First-principles data

With r²SCAN, we obtain for cubic Al4 Mg1 O8 Zn1 (F4̄3m) a theoretical band gap of 5.22 eV.
Calculations on orthorhombic Ge3 Si3 Ta10 (Fmm2) (uniaxially strained by +2% along [100], zero transverse strain) with PET-OMat-S (machine-learned potential) yield a strain energy per atom of 7.413 meV atom⁻¹ and a uniaxial tensile stress (negative in compression) of 7.028 GPa.
With WC, we obtain for cubic Li3 Ti1 (Pm3̄m) a cell volume per atom of 17.5 A^3/atom.
As measured, SbSBr (Pnma) has a volume of 26.75 Å³/atom (diffraction). With SevenNet-0+D3(BJ) (machine-learned potential), we obtain for SbSBr (Pnma) a cell volume per atom of 25.6 A^3/atom.
Calculations on an ultrathin sheet of PbSe (lead selenide) (in the unit cell of SnSe) with GGA-PBEsol yield an E_vac − E_VBM of 4.12 eV.
With SevenNet-0 (machine-learned potential), we obtain for Cd2SSe (R-3m) a stiffness matrix element C44 of 22.17 GPa, a Poisson's ratio (Hill) of 0.343, a vL (polycrystal) of 3.939 km/s, a transverse sound velocity vt of the polycrystalline aggregate of 1.927 km/s and a θD from elastic constants of 228.9 K.
Calculations on orthorhombic Hf1 Se4 V1 (Cmmm) with DFT-LDA yield a magnetization M of 0.17 μ_B/atom.
With vdW-DF-cx, we obtain for orthorhombic Al3 B3 N4 Sb2 (Amm2) a mean density of states in a window of roughly ±0.4 eV centred on EF of 0.222 states/eV per atom.
With r²SCAN, we obtain for tetragonal Ca3 H2 I4 (I4/mmm) (pressurized to 6 GPa) a relative volume change of -21.44 %.
With vdW-DF, we obtain for hexagonal Co1 Rh1 (P6̄m2) (remark: without LO-TO splitting) a highest optical phonon frequency at Γ of 233 cm⁻¹.
When Ag1 Al1 (R-3m) is measured, the volume is 17.18 Å³/atom (diffraction). With EAM (force field), we obtain for hexagonal Ag1 Al1 (P6̄m2) (remark: doubtful: it relaxed to a cell whose proportions differ from the given one's by over 8%) a cell volume per atom of 16.9 A^3/atom.
With PBEsol+D3, we obtain for trigonal Se1 Te1 Zn2 (P3m1) a K0 of 61 GPa.
With r²SCAN, we obtain for trigonal Al1 B2 P2 Sb1 (P3m1) a cell volume per atom of 16.8 A^3/atom.
Calculations on rhombohedral O6 Ti1 V3 (R3) ((0001)-plane biaxial strain: +1%, cell clamped out of plane) with r²SCAN yield a magnetization M of 0.15 μ_B/atom.
With r²SCAN, we obtain for monoclinic Cd2 Mg1 O6 Zn3 (Cm) ((100) in-plane biaxial strain of +2.4%) an electron band mass of 0.18 mₑ.
With GGA-PBEsol, we obtain for cubic AlSb (aluminum antimonide) (F4̄3m) (under uniaxial strain of -2.4% in the [110] direction) a strain energy per atom of 4.227 meV atom⁻¹ and a uniaxial tensile stress (negative in compression) of -1.954 GPa.
Calculations on Pb3Se2Te (C2/c) with PET-OMat-S (machine-learned potential) yield a formation energy of -0.51 eV/atom.
With GGA-PBE, we obtain for trigonal Ag2 Cu1 Sn1 (P3m1) (pressurized to 2.5 GPa) a mean density of states in a window of roughly ±0.2 eV centred on EF of 0.317 states/eV per atom.
Experiment gives Mg3P2 (Ia-3) a band gap of 1.6 eV (approximate value). Calculations on trigonal Mg₃P₂ (magnesium phosphide) (P3̄m1) with GW (G0W0 from LDA) yield a theoretical band gap of 1.95 eV.
With r²SCAN, we obtain for B2 WMo (Pm-3m) (-1.5% uniaxial strain along [111]) a cell volume per atom of 15.6 A^3/atom.
With PBE+D3, we obtain for tetragonal Cu2 Pb1 Sn1 Te4 (I4̄) ((100) in-plane biaxial strain of +1.6%) a mean density of states in a window of roughly ±0.2 eV centred on EF of 0.560 states/eV per atom, a strain energy per atom of 0.229 meV atom⁻¹ and an average in-plane stress (σxx + σyy)/2 (tensile > 0) of 0.321 GPa.
With revPBE, we obtain for trigonal Hf1 N2 Zr1 (P3m1) a formation energy of -1.77 eV/atom.
With SevenNet-0 (machine-learned potential), we obtain for rhombohedral Al1 In1 S3 (R3c) ((0001) in-plane biaxial strain of -2%) a cell volume per atom of 19.4 A^3/atom.
Measurements on unstrained Fe1 Ni3 (Cu3Au type, Pm-3m) find a saturation moment per atom of 1.2 μB (0 K, ordered state). Calculations on orthorhombic Fe1 Ni3 (Pmmn) (+1.5% [100]/[001] shear strain) with GGA-PBE yield a magnetization M of 1.19 μ_B/atom.